Calculations on monoclinic HgKC3N3S3 [P21/m] with r2SCAN yield an a-axis length of 11.04 angstrom, a lattice constant b of 4.073 angstrom and a lattice parameter c of 11.39 angstrom. When it is measured, a = 11.273, b = 4.077, c = 10.976 Å (single crystal, 293 K, single-crystal X-ray diffraction, on the paper's own axes).
With WC, we obtain for monoclinic WZn2O4 [C2/c] (remark: doubtful) a me* of 0.71 m_0.
With r2SCAN+SOC, we obtain for a phosphorus-for-silicon substitution (P_Si) (site 5 of 7) in rhombohedral GeSi15 [R3] (1 of 30 replaced) a ΔE_sub of -0.04 eV.
Calculations on hexagonal Ru7Mo [P-6m2] with PET-MAD-S 1.6 (machine-learned potential) yield a minimum optical phonon frequency ω_min at the Γ point (imaginary modes negative) of 53.90 cm^-1.
Calculations on a 2D form of hexagonal PbO [P63mc] (4-layer) with r2SCAN+rVV10 yield a cleavage energy of 0.33 J/m².
With SOGGA, we obtain for a (110)-oriented surface of cubic Zn2HfMg [Fm-3m] (9.1 Å thick film) a WF of 4.35 eV.
Calculations on monoclinic Au6RuHf2 [C2/m] with r2SCAN+SOC (remark: doubtful: it includes the strain energy of another functional's geometry) yield a formation energy from the elements of -0.43 eV per atom.
Calculations on triclinic SnIn5Sb2AsTe [P1] with PBEsol+D3 (remark: doubtful: it includes the strain energy of another functional's geometry) yield a formation energy referenced to the P1 phases of In5SnSb3Te and In5SnAs3Te of 2.139 meV atom⁻¹.
Calculations on a (100)-oriented surface of tetragonal Ir2NpSi2 [P4/nmm] (4.1 Å thick film) with r2SCAN (remark: not the ground state) yield a density of electronic states g(E) within roughly 0.2 eV on either side of the Fermi level of 0.636 states/eV per atom, a spin polarisation near the Fermi level of 51.56 % and a maximum local spin moment of 3.433 Bohr magnetons.
With B3LYP, we obtain for a neutral vacant phosphorus site (Vac_P) (site 2 of 6) in rhombohedral In7P6Sb [R3m] (42-atom supercell) (remark: doubtful) a net μ_spin per cell of 0.500 Bohr magnetons and a maximum local spin moment of 0.070 Bohr magnetons.
Calculations on the (010) surface of RbAgH2Br4 [I222] (4.0 Å film) with PBEsol yield a valence band maximum below the vacuum level of 5.90 eV.
With PBEsol, we obtain for a scandium-for-titanium substitution (Sc_Ti) in orthorhombic IrTiSi [Pnma] (1 of 8 replaced) a ΔE_sub of -0.31 eV.
Calculations on a (010)-oriented surface of orthorhombic CdPb3SeTe3 [Amm2] (22.0 Å thick film) with PBEsol (remark: doubtful: the cell's symmetry or starting geometry may have kept it from a lower structure) yield an E_surf of 0.47 J/m².
With PET-OMat-S (machine-learned potential), we obtain for a neutral platinum antisite on the cobalt site (Pt_Co) (next to 6 Co, 4 Cu and 2 Pt) in monoclinic Cu4PtCo3 [P2/m] (32-atom cell, chemical potentials of the pure elements) a defect formation enthalpy ΔHf of -0.39 eV.
With optB88-vdW, we obtain for a lanthanum-for-niobium substitution (La_Nb) in delta′-NbN (1 of 18 replaced) a density of electronic states g(E) within roughly 0.4 eV on either side of the Fermi level of 0.273 states/eV per atom.
With OFR2, we obtain for a neutral native nitrogen interstitial (N_i) in Z-phase CrNbN (24-atom supercell) a density of electronic states g(E) within roughly 0.4 eV on either side of the Fermi level of 0.448 states/eV per atom.